Calculated properties

Task: estimate the DFT (PBEsol) result for the (1 0 0) facet of Pt2InAs [Pmn21] (film thickness 3.7 Å).
Answer: workfunction 4.4 eV

Q: What does PET-OMat-S (machine-learned potential) give for Mn_Ni (site 2 of 2) in ThNi [Pnma] (1 out of 16)?
A: The substitutional energy is 1.2 eV.

Task: estimate the DFT-LDA result for a neutral N vacancy (site 1 of 3) in Zr6CN3 [R3] (30-atom cell, from the pure elements) (remark: doubtful: it includes the strain energy of another functional's geometry).
Answer: E_form 4.5 eV

Task: estimate the SevenNet-0 (machine-learned potential) result for ordered Hf0.6Zr0.4N [C2/m].
Answer: arithmetic mean of the Voigt and Reuss shear moduli 96.07 GPa, VRH Young's modulus 257.9 GPa, Hill-averaged Poisson ratio 0.342, isotropic aggregate VP 6.046 km s⁻¹, aggregate shear-wave velocity VS 2.961 km s⁻¹ and Debye temperature (elastic) 433.2 K

Q: What does r²SCAN+SOC give for the (1 0 0) facet of ordered W0.5Mo0.5 [C2/m] (film thickness 4.4 Å)?
A: The density of electronic states g(E) within roughly 0.2 eV on either side of the Fermi level is 0.957 states/eV per atom.

Task: estimate the DFT (PBE) result for the (110) surface of zinc-blende InSb [F-43m] (9.4 Å film).
Answer: calculated band-gap energy 0.7 eV
Measurements on bulk InSb (zincblende, F-43m) find a band gap of 0.17 eV (300 K).

Q: What does DFT (PBE) give for the (1 1 0) facet of CoNiGeSi [P4mm] (film thickness 8.9 Å) (remark: doubtful: it includes the strain energy of another functional's geometry)?
A: The E_surf is 0.9 J m-2.

Q: What does HSE06 hybrid DFT give for the (10-10) facet of alpha-NaS (film thickness 4.4 Å)?
A: The calculated band-gap energy is 2.3 eV.

Q: What does PET-OMat-S (machine-learned potential) give for Ge_Si in Si2N2O [Cmc21] (1 out of 12)?
A: The substitutional energy is 2.8 eV.

Q: What does SevenNet-l3i5 (machine-learned potential) give for ordered Sr2Hf0.5Zr0.5O4 [P2/m]?
A: The atomic volume is 15 Å3/atom.

Q: What does r2SCAN meta-GGA give for Al_Cd in CsYCdSe3 [Cmcm] (dopant: Al, 16.7%)?
A: The cell length a is 4.261 Å, the b lattice parameter is 16.15 Å, the unit-cell parameter c is 11.16 Å, the average distance from the dopant site to its 4 nearest neighbors is 2.396 Å and the relative change in mean atomic volume is -0.329 %.

Task: estimate the MACE-MPA-0 (machine-learned potential) result for cubic BaSnO3.
Answer: bulk modulus B0 133 GPa
In the lab, BaSnO3 (Pm-3m) shows a bulk modulus of 178 GPa (cubic perovskite, powder, high-pressure x-ray diffraction).